Simulation summary

Compound & Symmetry & System & Theory & Remark & Highest Γ-point phonon frequency [cm^-1] & measured \\
\hline
Cl6 Cs2 In1 Li1 & P-3m1, trigonal & - & DFT (r2SCAN) & without LO-TO splitting & 342 & Cl6 Cs2 In1 Li1 (R-3m): highest zone-centre phonon = 321 cm⁻¹ (powder, Raman) \\
Ca2Ag2Al & Immm & - & HSE12s & without LO-TO splitting & 244 & - \\
Ca2 H2 Se1 & I4/mmm, tetragonal & keeping the Sr2SeH2 lattice & PET-OMAD-S (machine-learned potential) & without LO-TO splitting & 823 & - \\
Co1 Mo4 Nb1 & Cmmm, orthorhombic & - & DFT (PBEsol) & without LO-TO splitting & 251 & - \\
Al1 Co7 & Fm-3m, cubic & - & DFT (PBEsol) & without LO-TO splitting & 387 & - \\
1T-PdSe2 & P-3m1, trigonal & uniaxially strained by -1% along [0001] & MACE-MPA-0 (machine-learned potential) & without LO-TO splitting & 192 & unstrained PdSe2 (orthorhombic puckered pentagonal layered, Pbca): highest zone-centre phonon = 271.5 cm⁻¹ (300 K, Raman) \\
Cd1 Mg2 S2 Se1 & R3m, rhombohedral & - & PET-OMAD-S (machine-learned potential) & without LO-TO splitting & 330 & - \\
Au2 Cu3 In1 & P-62m, hexagonal & - & PET-MAD-S 1.6 (machine-learned potential) & without LO-TO splitting & 205 & - \\
rock-salt MgSe & Fm-3m & - & DFT (r2SCAN) & without LO-TO splitting & 183 & - \\
Mg1 Zr3 & Pmmm, orthorhombic & keeping the Zr3Zn lattice & HISS & without LO-TO splitting & 284 & - \\
Cd2 Se1 Sn4 Te5 & P3m1, trigonal & keeping the Sn4Ge2SeTe5 lattice & PET-OMat-S (machine-learned potential) & without LO-TO splitting & 138 & - \\
Pb3SnO6 & R-3 & at 1.5 GPa & PBEsol0 & without LO-TO splitting & 734 & - \\
Mo3 Ta4 & I4/mmm, tetragonal & - & EAM (force field) & without LO-TO splitting & 216 & - \\
Au1 Ca2 Cu1 & Fm-3m, cubic & - & AM05 & without LO-TO splitting & 210 & - \\
AgMgCuS2 & Pccm & at 1.5 GPa & DFT (r2SCAN) & without LO-TO splitting & 393 & - \\
Mg1 O3 Sn1 & P21/m, monoclinic & under biaxial strain of -1.5% in the (001) plane & r²SCAN+D3(BJ) & without LO-TO splitting & 781 & - \\